DFT results

[rigid-ion Morse (force field)] tetragonal ordered Si0.5Ge0.5O2 (I-4) (remark: doubtful): longitudinal wave velocity of the polycrystalline aggregate = 8.587 km/s, polycrystalline transverse sound velocity = 4.122 km/s, Debye temperature derived from elastic moduli = 518.3 K
[rVV10] triclinic C14H20MnN2O10 (P-1): cell volume per atom = 9.0 A^3/atom; vs measured: volume = 9.37 Å³/atom (295 K, diffraction)
[r2SCAN] SrO2 (I4/mmm), at 3 GPa: cell volume per atom = 13.6 A^3/atom; vs measured: SrO2 (I4/mmm) at ambient pressure: volume = 13.76 Å³/atom (diffraction)
[PBEsol] Ba2Bi2S7 (Imma): electronic DOS in a window of about ±0.4 eV centered on the Fermi energy = 0.276 states/eV per atom
[PBEsol] tetragonal Ga7NP6 (I-4m2): enthalpy of formation = -0.34 eV per atom
[PBEsol] tetragonal AlCu4Sc5 (P4/mmm): enthalpy of formation = -0.31 eV per atom
[HSE12s] cubic Mn3Se4 (Fd-3m): calculated band-gap energy = 0.00 eV
[HSE06] TaNi (Pm-3m): electronic DOS in a window of about ±0.2 eV centered on the Fermi energy = 0.736 states/eV per atom, mean carrier speed at the Fermi energy = 5.583 10⁵ m/s
[AM05] trigonal Zn2ScCaGe2 (P-3m1) (remark: doubtful: it includes the strain energy of another functional's geometry): enthalpy of formation = -0.53 eV per atom
[r2SCAN] monoclinic Al5NiWTi (P2), uniaxially strained by -1.5% along [010]: R(589 nm) = 46.96 %, real part of the complex refractive index at 589 nm = 3.505, extinction coefficient κ (λ = 589 nm) = 2.478, real part of the complex refractive index at 193 nm = 1.841, extinction coefficient κ (λ = 193 nm) = 2.903
[PBEsol] trigonal MgGeF6 (P-31c): energy at which optical absorption first reaches 10 per micrometre = 6.585 eV, R(589 nm) = 3.624 %, real part of the complex refractive index at 589 nm = 1.470, extinction coefficient κ (λ = 589 nm) = 0.000, real part of the complex refractive index at 193 nm = 1.679, extinction coefficient κ (λ = 193 nm) = 0.132
[EAM (force field)] Pd3PtNi6 (Pm), Pm order with 54% unlike pairs: cell volume per atom = 12.6 A^3/atom
[mBEEF] monoclinic AlGaCu2S2Se2 (C2): direction-averaged hole mass m_h (harmonic mean) = 0.576 m_0
[PBEsol] tetragonal Ag6Ni (I4/mmm): a = 2.839 Å, c-axis lattice parameter = 27.30 Å, volumetric mass density = 10.65 g/cm3, avg. NN distance r_NN = 2.748 Å
[rev-vdW-DF2] monoclinic Ga4In2TeS3Se2 (Cm), strained +3% in shear between [010] and [001]: elastic strain energy = 0.660 meV/atom, σ_shear = 0.276 GPa
[Stillinger-Weber (force field)] Cd2Zn2Se3Te (C2) (remark: without LO-TO splitting): highest optical phonon frequency at Γ = 313 cm^-1
[TASK] monoclinic ZrCuF6 (P2_1/c): magnetization M = 0.12 μB/atom
[PBEsol] orthorhombic AsGa3N4 (Pmm2): frequency of the lowest Γ-point optical mode (negative values denote imaginary frequencies) = -119.2 cm^-1
[r2SCAN] trigonal AlGa2N3 (P3m1): cell volume per atom = 11.1 A^3/atom
[GW (G₀W₀@PBE)] monoclinic ordered RuGe0.5Si0.5 (P2_1) (remark: doubtful): calculated band-gap energy = 0.29 eV; vs measured: RuGe0.5Si0.5 (alloy, P213): band gap = 0.2 eV (electrical transport)
[MEAM (force field)] orthorhombic Co5Cu (Cmmm): cell volume per atom = 11.3 A^3/atom
[HSE06+D3(BJ)] hexagonal Mo2NbZrS8 (P-6m2): cell volume per atom = 18.0 A^3/atom
[MACE-MPA-0 (machine-learned potential)] monoclinic Ge6Se5Te (C2/m), (010) in-plane biaxial strain of -2%: elastic strain energy = 3.551 meV/atom, mean biaxial stress (tension positive) = -1.287 GPa
[PBEsol+DMFT] α-MoTe2, (11-20) in-plane biaxial strain of -0.75%: largest persistent d-electron local moment in the paramagnet = 0.000 μB, highest instantaneous on-site magnetic moment of the d electrons = 1.783 μB
[PBEsol] orthorhombic Fe3Ce2LaGe9 (Fmm2): electronic DOS in a window of about ±0.4 eV centered on the Fermi energy = 1.358 states/eV per atom
[PBEsol] tetragonal PtVNb2 (P4_2/mmc), opposite spins on successive (001) layers: electronic DOS in a window of about ±0.4 eV centered on the Fermi energy = 1.101 states/eV per atom, maximum local spin moment = 0.669 μB, energy difference E − E_FM (reference initialized as FM) = -11.23 meV per V atom
[r2SCAN] tetragonal CdPb3Se4 (I4/mmm), at 6 GPa: a = 5.913 Å, c-axis lattice parameter = 11.68 Å, volumetric mass density = 8.541 g/cm3, avg. NN distance r_NN = 2.857 Å, shortest center-to-vertex distance in the Pb coordination polyhedron = 2.919 Å, longest center-to-vertex distance in the Pb coordination polyhedron = 3.097 Å
[r2SCAN] hexagonal Ga2InLa6 (P-62m): volumetric mass density = 6.367 g/cm3, avg. NN distance r_NN = 3.193 Å, a = 8.368 Å, c-axis lattice parameter = 4.678 Å, ⟨d_NN⟩ (Ga site, 9-fold coordination) = 3.296 Å
[PET-MAD-S 1.6 (machine-learned potential)] ZnSe, starting from the zincblende phase: cell volume per atom = 22.7 A^3/atom; vs measured: volume = 22.76 Å³/atom (diffraction)
[PBEsol] rhombohedral GaAg2ZnLa4 (R3m), ordering with R3m symmetry, 75% of pairs unlike: electronic DOS in a window of about ±0.4 eV centered on the Fermi energy = 0.994 states/eV per atom, configurational energy relative to the ordered R-3m structure containing 100% unlike pairs = -6.093 meV/atom
[PBEsol] tetragonal SnZnCu2S4 (I-4), uniaxially strained by -2.4% along [110]: elastic strain energy = 3.168 meV/atom, tension-positive uniaxial stress = -2.085 GPa
[HSE06] monoclinic InCdAgSe3 (Cc): configurational energy relative to the ordered Cm structure containing 71% unlike pairs = -0.226 meV/atom